DFT results

Compound; Space group; experimental value; Method; G [GPa]; Young's modulus [GPa]
CuBe7Zn4 intermetallic; No. 160; -; DFT (r2SCAN); 86; 209
Ni13Rh2O16 (nickel rhodium oxide); No. 166; -; r2SCAN+U; 94; 244
CsYCdSe3 (cesium yttrium cadmium selenide); No. 63; -; r2SCAN+rVV10; 18; 44
TaN; Pm; TaN (hcp): Young's modulus 575.6 GPa; DFT (r2SCAN); 222; 547
Nb12InSi4C6Bi; No. 174; -; DFT (r2SCAN); 92; 238
Rb17Na6InAl8F48; No. 71; -; DFT (r2SCAN); 24; 62
NiAl2S4 (nickel aluminum sulfide); No. 164; -; r2SCAN+rVV10; 26; 65
ordered Mg0.5Cd0.5BeS2; No. 82; -; DFT (r2SCAN); 36; 93
Mg2As2O7 (magnesium diarsenate); No. 14; -; DFT (r2SCAN); 62; 153
Ru7IrB16 (ruthenium iridium boride); No. 25; -; DFT (r2SCAN); 165; 417
Mg3Be6Ga8Al2N16; P-3m1; -; DFT (r2SCAN); 114; 282
HgSb2F12; No. 148; -; r2SCAN+rVV10; 9; 24
BiFeO3; Pcca; -; r2SCAN+U; 33; 86
BaIr4Al4 intermetallic; No. 123; -; r2SCAN+rVV10; 48; 113
Cu13Be3Ge2 (copper beryllium germanide); No. 187; -; DFT (r2SCAN); 43; 117
ZrO2 (zirconium(IV) oxide); No. 61; "ZrO2 (P21/c): Young's modulus 244 GPa (powder, compiled measurements extrapolated to zero porosity); ZrO2 (monoclinic, P21/c): shear modulus 96 GPa (polycrystal, 298 K)"; DFT (r2SCAN); 93; 241